ZrFe<sub>6</sub>Ge<sub>6</sub> in P6/mmm by DFT (PBE) → electronic DOS in a window of about ±0.4 eV centered on the Fermi energy 0.859 states/eV per atom, spin polarization near the Fermi level -20.12 %, largest on-site spin moment 1.934 μ_B; vs observed: ordered moment = 1.96 μB (for Fe, 2 K, powder neutron diffraction)